{"compound": "tetragonal Y₄PtNi₃", "space_group": "I4/mmm", "method": "HSE06", "atomic volume [Å³ per atom]": 19.8}
{"compound": "MgO", "method": "HSE06", "atomic volume [Å³ per atom]": 9.3, "measured": "volume = 9.34 Å³/atom (300 K, diffraction)"}
{"compound": "tetragonal Sc₂TiAs₃", "space_group": "I4/mmm", "method": "PET-OMat-S (machine-learned potential)", "atomic volume [Å³ per atom]": 19.5}
{"compound": "cubic perovskite CsPbI₃", "method": "GGA-PBEsol", "atomic volume [Å³ per atom]": 49.1, "measured": "CsPbI3 (Pnma): volume = 44.39 Å³/atom (293 K, diffraction)"}
{"compound": "tetragonal TiVGe", "space_group": "I4/mmm", "method": "SevenNet-l3i5 (machine-learned potential)", "atomic volume [Å³ per atom]": 15.1}
{"compound": "orthorhombic ordered W₀.₇₅Mo₀.₂₅Si₂", "space_group": "Cmmm", "method": "GGA-PBEsol", "atomic volume [Å³ per atom]": 13.4}
{"compound": "NiAg4Al5", "space_group": "P3m1", "method": "PET-OMat-S (machine-learned potential)", "atomic volume [Å³ per atom]": 16.1}
{"compound": "tetragonal Mn₂Fe₃Pt₂Ni₃", "space_group": "P4/mmm", "method": "PET-OMat-S (machine-learned potential)", "remark": "not the ground state", "atomic volume [Å³ per atom]": 12.8}
{"compound": "orthorhombic ordered AlSe₀.₂S₀.₈", "space_group": "Immm", "method": "PET-OMAD-S (machine-learned potential)", "atomic volume [Å³ per atom]": 17.2}
{"compound": "rhombohedral NiLi₆", "space_group": "R3̄m", "method": "GGA-PBEsol", "atomic volume [Å³ per atom]": 15.7}
{"compound": "monoclinic In₂O₃", "space_group": "C2/m", "system": "at a pressure of 5 GPa", "method": "r²SCAN", "atomic volume [Å³ per atom]": 12.0, "measured": "In2O3 (R-3c) at ambient pressure: volume = 12.61 Å³/atom (diffraction)"}
{"compound": "Ga6AsP5", "space_group": "C222", "system": "-0.8% uniaxial strain along [010]", "method": "GFN1-xTB (tight binding)", "atomic volume [Å³ per atom]": 22.7}
{"compound": "Mg6CdAl", "space_group": "P4/mmm", "method": "PET-OMAD-S (machine-learned potential)", "atomic volume [Å³ per atom]": 20.9}
{"compound": "CaCu2Se2", "space_group": "P-3m1", "method": "r²SCAN", "atomic volume [Å³ per atom]": 19.6}
{"compound": "Mg3Pd4Al", "space_group": "I4/mmm", "method": "r²SCAN", "atomic volume [Å³ per atom]": 15.3}
{"compound": "NaSbTe2", "space_group": "P1", "system": "P1 order with 58% unlike pairs", "method": "GGA-PBEsol", "atomic volume [Å³ per atom]": 31.0}